First-principles data

- Sc2Ge2Se5 (P-3m1): r2SCAN meta-GGA (remark: doubtful: it includes the strain energy of another functional's geometry) heat of formation -1.10 eV/atom
- ordered AlP0.2As0.8 (R3m): DFT (PBE) heat of formation -0.51 eV/atom
- InAl3N2AsP (Pm): r2SCAN meta-GGA (remark: doubtful: it includes the strain energy of another functional's geometry) heat of formation -0.63 eV/atom
- Mn2P2As3Cl3 (P31m): DFT (PBEsol) (remark: doubtful: it includes the strain energy of another functional's geometry) heat of formation -0.26 eV/atom
- Pd2Se3S (P21): rVV10 heat of formation -0.27 eV/atom
- Si2CO6 (C2): DFT-LDA (remark: doubtful: it includes the strain energy of another functional's geometry) heat of formation -2.42 eV/atom
- Al4P2AsSb (Cm): PBE+D3(BJ) (remark: doubtful: it includes the strain energy of another functional's geometry) heat of formation -0.36 eV/atom
- Sr2HfRuO6 (P4/mmm): DFT-LDA (remark: doubtful: it includes the strain energy of another functional's geometry) heat of formation -3.12 eV/atom
- Ga3PAsSb (P3m1): MACE-MPA-0 (machine-learned potential) heat of formation -0.26 eV/atom
- AlB2-type NbB2: DFT (PBEsol) heat of formation -0.79 eV/atom; vs expt.: formation enthalpy -181 kJ/mol (298 K, direct synthesis calorimetry)
- CdAuP3 (C2/m): SevenNet-l3i5 (machine-learned potential) heat of formation -0.10 eV/atom
- MoSeTe (Cm): DFT-LDA (remark: doubtful: it includes the strain energy of another functional's geometry) heat of formation -0.46 eV/atom
- LaTaO4 (P2/c): BLYP heat of formation -3.56 eV/atom
- LuScSi2O7 (C2): r2SCAN meta-GGA (remark: doubtful: it includes the strain energy of another functional's geometry) heat of formation -3.47 eV/atom
- In2Sb2SeTe5 (Cm): PBE+D3(BJ) heat of formation -0.21 eV/atom
- Ga2PBr, nanosheet: SevenNet-l3i5 (machine-learned potential) heat of formation -0.35 eV/atom
- LaRhSi3 (I4mm): r²SCAN+rVV10 (remark: doubtful: it includes the strain energy of another functional's geometry) heat of formation -0.88 eV/atom
- ordered InSb0.75As0.25 (P-43m): PBE+D3(BJ) heat of formation -0.05 eV/atom
- ordered Zr0.25Hf0.75O2 (C222): r2SCAN meta-GGA (remark: doubtful: it includes the strain energy of another functional's geometry) heat of formation -3.86 eV/atom
- LuYIr6B3C (P-6m2): RPBE heat of formation -0.49 eV/atom
- ordered Al0.5Ga0.5As (Cm): MACE-MPA-0 (machine-learned potential) heat of formation -0.42 eV/atom
- Nb2PdS6, sheet: DFT (PBEsol) heat of formation -0.88 eV/atom
- BiSbSTe2 (R3m): DFT-LDA (remark: doubtful: it includes the strain energy of another functional's geometry) heat of formation -0.25 eV/atom
- ZrSnSe4 (P2/m): DFT-LDA (remark: doubtful: it includes the strain energy of another functional's geometry) heat of formation -0.83 eV/atom
- Pb3CdSn2Se6 (Cmmm): DFT-LDA (remark: doubtful: it includes the strain energy of another functional's geometry) heat of formation -0.46 eV/atom
- Ga2AlInAs3Sb (Pmm2): PET-OMAD-S (machine-learned potential) heat of formation -0.24 eV/atom
- Sc2GeSiO7 (Cm): DFT (PBE) (remark: doubtful: it includes the strain energy of another functional's geometry) heat of formation -2.87 eV/atom
- In2Ga2TeSe3, nanosheet: DFT (PBEsol) heat of formation -0.43 eV/atom
- ordered Hg0.5Zn0.5S (P2): PET-OMAD-S+D3(BJ) (machine-learned potential) heat of formation -0.45 eV/atom
- ordered W0.8Mo0.2 (C2/m): DFT (PBE) heat of formation 0.00 eV/atom
- TlBiS2 (R-3m): DFT (PBE) (remark: doubtful: it includes the strain energy of another functional's geometry) heat of formation -0.40 eV/atom
- K2Bi3Pb (R-3m): DFT (PBEsol) (remark: doubtful: the k-mesh, or the interpolation on it, may be too coarse) heat of formation -0.33 eV/atom